First-principles data

* CaAuBF10 in #143: r2SCAN+rVV10 formation enthalpy -2.41 eV/atom
* TiV2MoO10 in P4: r2SCAN+U formation enthalpy -2.37 eV/atom
* PtTa3Ge2C in #227: r2SCAN meta-GGA formation enthalpy -0.45 eV/atom
* CuBe4AlO6 (copper beryllium aluminum oxide) in #166: r2SCAN+U formation enthalpy -2.82 eV/atom
* YFe3Ge2 (yttrium iron germanide) in #191: r2SCAN meta-GGA formation enthalpy -0.30 eV/atom
* SnInScHgS6 in #109: r2SCAN+rVV10 formation enthalpy -0.92 eV/atom
* SrMgCdP2 (strontium magnesium cadmium phosphide) in #12: DFT (PBEsol) formation enthalpy -0.81 eV/atom
* BaSrScGaSnO3 in P4/nmm: DFT (PBEsol) formation enthalpy -2.31 eV/atom
* NaLi3Ti4B12 (sodium lithium titanium boride) in #166: r2SCAN meta-GGA formation enthalpy -0.73 eV/atom
* tetragonal WSrO4: HSE06 hybrid DFT formation enthalpy -2.69 eV/atom [experiment: formation enthalpy -1639 kJ/mol (298 K, Barin's thermochemical tables)]
* HfNiB in Pnma: r2SCAN meta-GGA formation enthalpy -0.63 eV/atom
* Zn16PbSn7Si8P32 in P-4: r2SCANh formation enthalpy -0.33 eV/atom
* Zn2In2S5 (zinc indium sulfide) in #164: r2SCAN+rVV10 formation enthalpy -0.72 eV/atom
* BeSiAs2 in #33: HSE06 hybrid DFT formation enthalpy -0.28 eV/atom
* AlScSiTe in #164: r2SCAN+rVV10 formation enthalpy -0.66 eV/atom
* NaNdCoSi (sodium neodymium cobalt silicide) in #129: r2SCAN+rVV10 formation enthalpy -0.46 eV/atom
* intermetallic Sr5Rh2Bi in #140: r2SCAN meta-GGA formation enthalpy -0.51 eV/atom
* intermetallic Pd4Pb in #87: r2SCAN meta-GGA formation enthalpy -0.24 eV/atom
* Ba2RhH6 (barium rhodium hydride) in #139: r2SCAN meta-GGA formation enthalpy -0.55 eV/atom
* Ta4In11Sc12RbSe36 in #187: r2SCAN+rVV10 formation enthalpy -1.24 eV/atom
* MgLiB3C3 in #167: r2SCAN meta-GGA formation enthalpy -0.27 eV/atom
* Tl3Sb3O11 in #148: r2SCAN meta-GGA formation enthalpy -1.18 eV/atom
* Ti7B4C5 in R-3m: r2SCAN meta-GGA formation enthalpy -1.02 eV/atom
* Cs2La2S3 (cesium lanthanum sulfide) in #166: rev-vdW-DF2 formation enthalpy -1.74 eV/atom
* ordered In0.8Al0.2As in #119: HSE06 hybrid DFT formation enthalpy -0.39 eV/atom
* CsSbN2 in #61: r2SCAN+rVV10 formation enthalpy 0.11 eV/atom
* ScTlSiSeS3 in #4: r2SCAN meta-GGA formation enthalpy -1.18 eV/atom
* TaNb2Ga2C2 (tantalum niobium gallium carbide) in #194: r2SCAN meta-GGA formation enthalpy -0.56 eV/atom
* alpha-GaCuO2: r2SCAN meta-GGA formation enthalpy -1.50 eV/atom
* olivine-type Al2BeO4: r2SCAN+rVV10 formation enthalpy -3.29 eV/atom [experiment: formation enthalpy -3.4072 eV/atom (orthorhombic, 298 K)]
* Al2CaGeO6 in #2: r2SCAN meta-GGA formation enthalpy -2.91 eV/atom
* Ru2Rh3 in R-3m: r2SCAN meta-GGA formation enthalpy 0.00 eV/atom